## TlH2N (P21/m), +1% biaxial strain in the (001) plane
B1WC results
remark: doubtful: a label or description may not fit the structure that was computed
calculated energy band gap: 1.51 eV

## Ba2CdPb7 (P-4m2)
rVV10 results
calculated energy band gap: 0.00 eV

## ilmenite-type GeO3Zn (R-3)
HSE06 results
calculated energy band gap: 4.36 eV

## HfO6Sn2 (P-31m)
GW (G₀W₀@HSE06) results
calculated energy band gap: 5.25 eV

## As2Cd2O7 (P-1)
PBE0-1/3 results
calculated energy band gap: 5.17 eV

## HfMoO8TiZr (P222), uniaxial ε_[010] = +1.6%, ε_⊥ = 0
r2SCAN+D3(BJ) results
calculated energy band gap: 0.65 eV

## CsPt2Rb3Sb4 (Amm2)
HSE06 results
calculated energy band gap: 1.19 eV

## Tb2O3 (P-3m1)
r2SCAN results
calculated energy band gap: 0.72 eV
measured: Tb2O3 (Ia-3): band gap 3.8 eV (optical edge)

## Re7V (P4/mmm), at the lattice parameters of VW7
HSE06 results
calculated energy band gap: 0.00 eV

## Pb2Ge3HgTe6 (C2/m), on the lattice of Pb2Sn3HgTe6
HSE06 results
calculated energy band gap: 0.00 eV

## Cs2PbTe2 (Ibam), +1.2% isotropic strain within the (001) plane
SCAN+rVV10 results
calculated energy band gap: 1.76 eV

## Br3Ge (R-3)
rev-vdW-DF2 results
calculated energy band gap: 2.33 eV